bromapatite (Ca5(PO4)3Br), start: r²SCAN by GW (G0W0 from r2SCAN) => calculated band gap 7.70 eV
Ni4GaSi7 (P-43m), interstitial H by r2SCAN => change of the cell's net moment with one H atom added 0.00 μB
CsZr2(AsO4)3 (P213) by r2SCAN => density 4.03 g/cm³, energy above competing phases 10 meV/atom, cohesive energy 5.32 eV/atom
KGaO2 (I-42d) by rev-vdW-DF2 => volume 15.2 Å³ per atom [measured: KGaO2 (Pbca): volume 15.07 Å³/atom (diffraction)]
ZnAlPSe (Pmn21) by r2SCAN => volume 21.5 Å³ per atom
La4Zn2O (I4/mmm, No. 139) by r2SCAN+rVV10 (remark: with most of the surface rearranged) => elongation of the equilibrium shape 1, flatness of the equilibrium shape 1.09, mean surface energy of the equilibrium shape 1.02 J/m², formation energy of a 5 nm particle -0.832 eV per atom, sphericity of the equilibrium shape 0.97
yttrium disilicide (YSi2) (Cmcm, No. 63) by r2SCAN => shear modulus 57 GPa, Young's modulus 140 GPa
NiCu4Ge (P4/nmm, No. 129), (001) facet by r2SCAN => adsorption energy of H by r2SCAN -0.20 eV, adsorption energy of Cl by r2SCAN -1.36 eV, adsorption energy of H less that of Cl by r2SCAN 1.16 eV
NaLi5Au3Sn3 (P3m1, No. 156) by r2SCAN+rVV10 => shear modulus 25 GPa, Young's modulus 66 GPa
ZnBe2S3 (P31, No. 144) by r2SCAN => density 3.11 g/cm³, energy above competing phases 19 meV/atom, cohesive energy 4.11 eV/atom
NiPt3Be2 (P4/mmm, No. 123) by r2SCAN => volume 11.8 Å³ per atom
Mo4NiGe3 (I4/mcm, No. 140), (101) facet, no spin by r2SCAN => work function 4.59 eV
barium pentatitanate (BaTi5O11) (P21/c, No. 14) by r2SCAN => energy of formation -3.37 eV per atom
Pd3PtGa4 (R3, No. 146) by r2SCAN => volume 14.8 Å³ per atom
Ti8Ga2C4Bi3 (R3, No. 146) by r2SCAN => energy of formation -0.70 eV per atom
ScAl7O12 (R3c, No. 161) by HSE06 => calculated band gap 7.48 eV
FeNi2Zn (I4/mmm, No. 139) by r2SCAN => net moment 1.03 μB per atom
alpha-vanadyl sulfate by r2SCAN+U+rVV10 => largest atomic moment 0.73 μB, magnetisation 0.16 T, lead of parallel spins over the best other order 1 meV per magnetic atom
pyrite iridium ditelluride by r2SCAN => volume 22.9 Å³ per atom [measured: IrTe2 (C2): volume 23.77 Å³/atom (100 K, diffraction)]
Zn5InGaO8 (P21/m, No. 11) by r2SCAN => bulk modulus 156 GPa
CdSiTe3 (I-42d, No. 122) by G0W0 from r2SCAN (with r2SCAN's spin-orbit coupling added) => calculated least direct gap by G0W0 with spin-orbit coupling 2.15 eV, calculated excess of the least direct gap over the band gap by G0W0 with spin-orbit coupling 0.01 eV
HfTi2CN2 (Immm, No. 71) by r2SCAN => net moment 0.00 μB per atom
In16Sn15TeO56 (R-3m, No. 166) by r2SCAN => density 7.11 g/cm³, energy above competing phases 105 meV/atom, cohesive energy 4.56 eV/atom, states at Fermi level 0.03 per eV per atom
Zn5Ga2O8 (R3m) by r2SCAN => energy of formation -1.76 eV per atom
NaCrTiO4 (P21/c, No. 14) by r2SCAN => net moment 0.00 μB per atom
Al2SiO2N2 (P4122, No. 91) by HSE06 => calculated band gap 5.37 eV [measured: Al2SiO2N2 (beta-sialon, P63/m): band gap 5.0 eV (ceramic)]
SrH2S4 (P21, No. 4) by rev-vdW-DF2 => density 2.76 g/cm³, energy above competing phases 46 meV/atom
Sn2GeO6 (P321, No. 150) by r2SCAN => density 6.82 g/cm³, energy above competing phases 11 meV/atom, cohesive energy 4.89 eV/atom
Fe9Al2B9 (Cmcm, No. 63) by r2SCAN => largest atomic moment 2.04 μB, magnetisation 1.09 T, size of the spin polarisation at Fermi level 42 %, lead of parallel spins over the best other order 9 meV per magnetic atom
Cu9Mg4Cd2Sb3O18 (C2/m, No. 12) by r2SCAN+rVV10 => net moment 0.00 μB per atom
Be4PoTe3 (P-43m, No. 215) by r2SCAN+rVV10 => density 5.66 g/cm³, energy above competing phases 4 meV/atom, cohesive energy 3.56 eV/atom
ordered Ga0.5Al0.5Te (P63mc, No. 186) by optB86b-vdW => density 4.75 g/cm³, energy above competing phases 7 meV/atom